r²SCAN run on Ti2TaVGe2 (Immm) finished: θ_D^el = 404.6 K
r2SCAN+D3(BJ) run on HfTa2Te6 (C2/m), at 1 GPa finished: maximum distance from Hf to its first-shell neighbors = 2.850 angstrom, relative volume change = -2.890 %
r²SCAN run on PbO (Fm-3m), on the lattice of BaO finished: Poisson's ratio (Hill) = 0.260, polycrystalline P-wave velocity = 2.798 km/s, S-wave velocity of the polycrystalline material = 1.594 km/s, θ_D^el = 190.3 K
PET-OMat-S (machine-learned potential) run on Pd2Cd (P63/mmc) finished: VRH shear modulus G = 31.96 GPa, VRH-averaged elastic modulus E = 88.27 GPa, elastic stiffness coefficient c11 = 188.1 GPa, elastic stiffness coefficient c12 = 124.4 GPa, elastic stiffness coefficient c13 = 57.57 GPa, elastic stiffness coefficient c33 = 256.4 GPa
GGA-PBEsol run on AgAu2InBi2 (P-4m2) finished: formation energy = -0.02 eV/atom
DFT-LDA run on tetragonal ordered Mg₀.₂Zn₀.₈S₀.₂Te₀.₈ (I-4m2, tetragonal), uniaxial [110] strain of +4.5% finished: electron effective mass = 0.10 m_e
r²SCAN run on tetragonal AgCo₂Ru₂ (I4mm, tetragonal) (remark: doubtful: the run may have ended in a false, metastable or unconverged electronic or spin state) finished: VRH shear modulus G = 58.55 GPa, VRH-averaged elastic modulus E = 144.9 GPa, elastic stiffness coefficient c11 = 180.3 GPa, elastic stiffness coefficient c12 = -3.53 GPa, elastic stiffness coefficient c13 = 124.9 GPa
SCAN run on L12 YPt3 (Pm-3m) finished: mean atomic volume = 16.7 Å3/atom [experiment: volume 16.93 Å³/atom (diffraction)]